Calculated properties

Ni3Si [No. 225] (in the Mn3Si lattice) was studied in hybrid DFT (HSE06), where its density of states within about 0.2 eV of the Fermi level equals 0.453 states/eV per atom and its largest spin moment on one atom equals 0.046 μB.
Sn2Cu2AgNi3 [No. 160] was studied in DFT (PBEsol), where its density of states within about 0.2 eV of the Fermi level equals 0.469 states/eV per atom.
Within r²SCAN+rVV10, Al2Au3PdZr2 [No. 156] is found to have a density of states within about 0.2 eV of the Fermi level of 0.488 states/eV per atom.
Y2TiPd6 [P6/mmm] (on the lattice of Y2TiCu6) was studied in DFT-LDA, where its density of states within about 0.2 eV of the Fermi level equals 1.011 states/eV per atom, its spin polarisation near the Fermi level equals 2.96 % and its largest spin moment on one atom equals 0.299 μB.
In3Cu2Ti3 [No. 189] (biaxially strained by -0.8% in the (0001) plane) was studied in TM, where its density of states within about 0.2 eV of the Fermi level equals 0.711 states/eV per atom, its spin polarisation near the Fermi level equals -42.28 % and its largest spin moment on one atom equals 0.184 μB.
InAgAu2 [No. 139] was studied in MS1, where its density of states within about 0.2 eV of the Fermi level equals 0.303 states/eV per atom and its mean Fermi velocity equals 12.18 10⁵ m/s.
BiIn2Se [No. 123] was studied in DFT (r2SCAN), where its density of states within about 0.2 eV of the Fermi level equals 0.350 states/eV per atom and its mean Fermi velocity equals 9.565 10⁵ m/s.
Nb5Se4 [No. 87] was studied in hybrid DFT (HSE06), where its density of states within about 0.2 eV of the Fermi level equals 0.401 states/eV per atom.
BiTi2Sb3 [No. 42] was studied in MS1, where its density of states within about 0.2 eV of the Fermi level equals 0.365 states/eV per atom.
Within LAK, TiSe [No. 62] is found to have a density of states within about 0.2 eV of the Fermi level of 0.501 states/eV per atom.
Ru3V2Y [No. 123] (in the YNb2Ru3 lattice) was studied in MS-B86bl, where its density of states within about 0.2 eV of the Fermi level equals 0.856 states/eV per atom.
Within WC, Fe2N [P-31m] is found to have a density of states within about 0.2 eV of the Fermi level of 1.050 states/eV per atom, a spin polarisation near the Fermi level of -50.90 % and a largest spin moment on one atom of 1.343 μB. Measurements on Fe2N (Pbcn) find an ordered moment of 0.06 μB (for Fe, average moment per Fe).
Sc3O [No. 182] (biaxially strained by +0.5% in the (0001) plane) was studied in hybrid DFT (HSE06), where its density of states within about 0.2 eV of the Fermi level equals 0.605 states/eV per atom.
MgLa2CoO6 [R-3] (+0.8% uniaxial strain along [0001]) was studied in DFT (PBEsol), where its density of states within about 0.2 eV of the Fermi level equals 0.555 states/eV per atom, its spin polarisation near the Fermi level equals -99.93 %, its largest spin moment on one atom equals 0.733 μB, its energy relative to the unstrained cell equals 0.503 meV/atom and its uniaxial stress, positive in tension equals 1.813 GPa.
AlPd2Y [No. 194] was studied in r²SCAN+D3(BJ), where its density of states within about 0.2 eV of the Fermi level equals 0.541 states/eV per atom.
Pt3PdCo4 [No. 8] (strained +0.75% in shear between [100] and [010]) was studied in DFT (PBEsol), where its density of states within about 0.2 eV of the Fermi level equals 0.948 states/eV per atom, its spin polarisation near the Fermi level equals -70.12 %, its largest spin moment on one atom equals 1.902 μB and its shear stress equals 0.621 GPa.